| Formula | Space group | Theory | Result | experimental value |
|---|---|---|---|---|
| Hf1 Ru1 Si1 | P-62m, no. 189 | r²SCAN | shear modulus 115.9 GPa; Young's modulus 295 GPa | - |
| Al5 Fe4 Nb1 | C2/m, no. 12 | GGA-PBEsol | density 5.99 g/cm³; states at Fermi level 0.04 per eV per atom | - |
| LuOCl | R-3m | GGA-PBE | density 6.07 g/cm³; energy above competing phases -78 meV/atom; cohesive energy 5.96 eV/atom | - |
| Ba2CuTaO6 | Fm-3m | GGA-PBE | net moment 0.0 μB per atom | - |
| Br4 Cl3 K3 Ni2 | Immm, no. 71 | r²SCAN+rVV10 | density 3.55 g/cm³; energy above competing phases 33 meV/atom; cohesive energy 3.34 eV/atom | - |
| Ru1 Te1 V1 | F-43m, no. 216 | r²SCAN | largest atomic moment 1.33 μB; magnetisation 0.21 T; size of the spin polarisation at Fermi level 100 %; lead of parallel spins over the best other order 31 meV per magnetic atom | - |
| NiMnTeO6 | P-421m | r²SCAN+U | energy of formation -1.4 eV per atom | - |
| Ga6 Hf1 Mn6 | Amm2, no. 38 | r²SCAN | net moment 0.0 μB per atom | - |
| In2 Po2 Te1 | Cc, no. 9 | r²SCAN+rVV10 | bulk modulus 25 GPa | - |
| Ni2 Se12 Ta5 | C2/m, no. 12 | r²SCAN+rVV10 | energy of formation -0.8 eV per atom | - |
| B2 Ir5 Sc2 V1 | P4/mbm, no. 127 | GGA-PBE | largest atomic moment 0.67 μB; magnetisation 0.07 T; size of the spin polarisation at Fermi level 29 %; lead of parallel spins over the best other order 3 meV per magnetic atom | - |
| Hg1 Mn1 O6 V2 | I4/mmm, no. 139 | r²SCAN+U | density 2.95 g/cm³; energy above competing phases 87 meV/atom | - |
| CoV2O6 | C2 | r²SCAN | net moment 0.0 μB per atom | CoV2O6 (P-1): saturation moment per atom 0.3556 μB (single crystal, in a saturating field, magnetisation) |
| Cd2 S4 Sn1 | Imma, no. 74 | HSE | theoretical band gap 1.1 eV | - |
| Al2 Sb2 Te1 Zn1 | Imm2, no. 44 | DD-RSH-CAM with spin-orbit coupling | theoretical excess of the least direct gap over the band gap by DD-RSH-CAM 0.42 eV | - |
| Ba3 Cr1 O9 Sn2 | C2/m, no. 12 | r²SCAN+U | energy of formation -2.5 eV per atom | - |